We ran DFT-PBE on PtCu2Al (C2/m) (-2% uniaxial strain along [100]) and found that its mean atomic volume is 13.5 Å^3/atom. When NaGaOSe (Pmm2) (at 2 GPa) is calculated with PBE+D3(BJ), the mean atomic volume is 19.1 Å^3/atom. We ran DFT-PBEsol on Sn4Ge2SeTe5 (P3m1) (-3% biaxial strain in the (0001) plane) and found that its mean atomic volume is 27.9 Å^3/atom. When chalcopyrite copper aluminium diselenide is calculated with PET-MAD-S 1.6+D3(BJ) (machine-learned potential), the mean atomic volume is 21.3 Å^3/atom. In experiments on it, the volume is 21.54 Å³/atom (diffraction). We ran PET-OMat-S (machine-learned potential) on ordered HgTe0.5S0.5 (R-3m) and found that its mean atomic volume is 25.4 Å^3/atom. When Al6NP2As3 (P3m1) is calculated with GFN1-xTB (tight binding), the mean atomic volume is 20.0 Å^3/atom. When Cs2MnS2 (Ibam) is calculated with PET-OMat-S+D3(BJ) (machine-learned potential), the mean atomic volume is 32.3 Å^3/atom. Measurements on Cs2MnS2 (Ibam) find a volume of 33.54 Å³/atom (diffraction). When Cd6S3SeTe2 (Pmm2) is calculated with Stillinger-Weber (force field), the mean atomic volume is 28.1 Å^3/atom. When platinum(IV) sulfide (PtS2) (P-3m1) (+2% biaxial strain in the (0001) plane) is calculated with rVV10, the mean atomic volume is 19.3 Å^3/atom. Experiment gives unstrained PtS2 (P-3m1) a volume of 18.26 Å³/atom (diffraction). We ran PET-OMAD-S (machine-learned potential) on TaW2Mo3N6 (P3m1) (+0.75% biaxial strain in the (11-20) plane) and found that its mean atomic volume is 11.8 Å^3/atom. We ran DFT-PBEsol on Rb2Zn3GeAs4 (C222) (-2% biaxial strain in the (001) plane) and found that its mean atomic volume is 23.5 Å^3/atom. When CsTlF3 (Fm-3m) (-2% biaxial strain in the (001) plane) is calculated with DFT (LDA), the mean atomic volume is 19.7 Å^3/atom. We ran PET-MAD-S 1.6 (machine-learned potential) on GaAl2NAs2 (P3m1) and found that its mean atomic volume is 18.5 Å^3/atom. When PtNiSi2 (P4mm) is calculated with DFT-PBEsol, the mean atomic volume is 12.9 Å^3/atom. When MnZr2O5 (Cmcm) is calculated with PBE+U, the mean atomic volume is 14.3 Å^3/atom. We ran RPBE on ordered W0.5Mo0.5O2 (Pnc2) and found that its mean atomic volume is 11.3 Å^3/atom.